First-principles data

| Formula | Symmetry | Case | Theory | Remark | Result | experiment |
|---|---|---|---|---|---|---|
| tetragonal Cu4 S4 Zr1 | #121 | - | r²SCAN+D3(BJ) | - | lowest zone-center optical phonon frequency (negative if imaginary) 59.62 cm⁻¹; average high-frequency dielectric constant 8.223; directionally averaged long-wavelength refractive index 2.868; birefringence n<sub>∥</sub> − n<sub>⊥</sub> relative to the optic axis -0.048 | - |
| orthorhombic Bi1 Cd1 Li2 Mg1 Sb1 | #25 | - | DFT-LDA | - | atomic volume 24 Å3/atom | - |
| NaTl2AlF6 | Fm-3m | - | WC | without LO-TO splitting | highest-frequency Γ mode without LO–TO splitting 556 cm⁻¹ | - |
| tetragonal Au2 In1 Y3 | #123 | - | HSE | - | DOS within ~0.4 eV of E<sub>F</sub> 0.477 states/eV per atom | - |
| orthorhombic Pt1 Ru1 | #51 | - | r²SCAN+rVV10 | - | DOS within ~0.4 eV of E<sub>F</sub> 1.425 states/eV per atom | - |
| tetragonal Ag1 In1 Rh2 | #123 | - | GGA-PBEsol | - | elastic stiffness coefficient c<sub>13</sub> 163.1 GPa; elastic stiffness coefficient c<sub>33</sub> 194.9 GPa; elastic stiffness coefficient c<sub>44</sub> 106.8 GPa; ν<sub>VRH</sub> 0.363 | - |
| In5P4Sb | I-4m2 | - | HSE12 | - | calculated energy gap 1.0 eV | - |
| LuScTe2BrCl | Pmm2 | +1.5% biaxial strain in the (001) plane | TASK | - | calculated energy gap 1.5 eV | - |
| tetragonal Br8 Ca1 Sr3 | #139 | uniaxial strain ∥ [001]: +3% | GGA-PBEsol | without LO-TO splitting | highest-frequency Γ mode without LO–TO splitting 153 cm⁻¹ | - |
| C15 NbCo<sub>2</sub> | #227 | +3% isotropic strain within the (001) plane | BLYP | - | atomic volume 14 Å3/atom | unstrained NbCo2 (Fd-3m): volume = 12.95 Å³/atom (diffraction) |
| rhombohedral Cd7 S3 Se1 Te3 | #160 | - | HSE | - | calculated energy gap 0.8 eV | - |
| tetragonal As1 N1 Y2 | #123 | - | PET-OMat-S (machine-learned potential) | - | ΔE<sub>f</sub> -1.2 eV atom⁻¹ | - |